DFT results

We ran revTPSS on a 2D slab of Sn2GeSe6 (C2/m) (3L) and found that its computed electronic band gap is 0.34 eV.

When SnSi5 (P-3m1) is calculated with GGA-PBEsol, the density of states within about 0.4 eV of the Fermi energy is 0.107 states/eV per atom.

When a neutral Ti vacancy (site 2 of 2) in Zr3Ti4N7 (C2/m) (42-atom cell) is calculated with LDA, the density of states within about 0.4 eV of the Fermi energy is 0.354 states/eV per atom.

When Ba2CaNSb (P4/mmm) is calculated with GGA-PBE (remark: doubtful: the cell and its end members may not have kept one structure), the mixing energy relative to Ca3NSb and Ba3NSb in the Pm-3m structure is 55.68 meV atom⁻¹.

When YNi4B (P6/mmm) is calculated with TPSS, the computed electronic band gap is 0.00 eV. Measurements on YNi4B (P6/mmm) find a band gap of 0 eV (a metal, no gap).

We ran GGA-PBEsol on Fe3Co2Ir2In (Pmmm) and found that its magnetic moment per atom is 1.62 μB/atom.

We ran rev-vdW-DF2 on NbWMo2S8 (Pmm2) (remark: doubtful) and found that its density of states within about 0.4 eV of the Fermi energy is 0.244 states/eV per atom.

We ran PW91 on Ba2SO5 (C2/m) and found that its E_f is -2.30 eV per atom.

When a neutral P vacancy (V_P) (8-fold site) in WP2 (C2/m) (P-rich limit, 36-atom supercell) is calculated with r²SCAN, the ΔE_f is 2.13 eV.

When a sheet of ZrSn2PtSe8 (P2/m) (2 layers) is calculated with GGA-PBEsol, the VBM depth below vacuum is 5.81 eV.

When a neutral Mg vacancy in MgZn3O4 (P3m1) (under -2% of biaxial strain in the (0001) plane, 32-atom cell, from the pure elements) is calculated with PET-OMat-S+D3(BJ) (machine-learned potential), the ΔE_f is 8.16 eV.

We ran mBJ on an As-on-S substitution (As_S) (next to 1 Cd and 3 Zn) in CdZn2S3 (P3m1) (8.33% As substitution) and found that its total spin moment m_s of the cell is 1 Bohr magnetons and its highest spin moment of any atom is 0.336 Bohr magnetons.